Measurements on YbVO4 (I41/amd) find a volume of 12.87 Å³/atom (diffraction).
Q: What does DFT (r2SCAN) give for YbVO4 [I41/amd]?
A: The volume is 12.9 Å³ per atom.

As measured, MgH2 (P42/mnm) has a volume of 10.27 Å³/atom (diffraction).
Task: estimate the DFT (PBE) result for tetragonal MgH₂.
Answer: volume 10.2 Å³ per atom

Q: What does DFT (r2SCAN) give for NbFe₃Al₆ [Pmm2]?
A: The volume is 13.3 Å³ per atom.

Task: estimate the DFT (r2SCAN) result for RhPtGa₂ [P2₁].
Answer: volume 14.5 Å³ per atom

Q: What does HSEsol give for KCdP [P4/nmm]?
A: The volume is 25.0 Å³ per atom.

Q: What does r2SCANh give for AgF₃ [P6₁22]?
A: The volume is 14.2 Å³ per atom.

Task: estimate the DFT (r2SCAN) result for MoCrB₄ [R3m].
Answer: volume 8.4 Å³ per atom

Q: What does DFT (r2SCAN) give for Ca₃MgNi₆B₂ [R3̄m]?
A: The volume is 14.2 Å³ per atom.

Task: estimate the r2SCAN+rVV10 result for Ag₆Te [P4/mmm].
Answer: volume 19.9 Å³ per atom

Q: What does DFT (r2SCAN) give for Ca₂IrSi [Amm2]?
A: The volume is 24.1 Å³ per atom.

Q: What does r2SCAN+rVV10 give for Cr₅O₁₂ [Fmm2]?
A: The volume is 12.0 Å³ per atom.

Q: What does DFT (PBE) give for K₄PdSn₄ [P4₂/nmc]?
A: The volume is 37.2 Å³ per atom.

In the lab, CsMnHP3O10 (C2) shows a volume of 14.49 Å³/atom (diffraction).
Task: estimate the DFT (r2SCAN) result for CsMnHP3O10 [C2].
Answer: volume 14.6 Å³ per atom

Task: estimate the DFT (r2SCAN) result for CaHgSn [P6₃/mmc].
Answer: volume 27.4 Å³ per atom

Q: What does DFT (PBE) give for NaLaTi2O6 [Imma]?
A: The volume is 13.3 Å³ per atom.

Q: What does DFT (PBE) give for Lu₂Hf₂BS₃ [R3̄m] (NSP calculation)?
A: The volume is 17.7 Å³ per atom.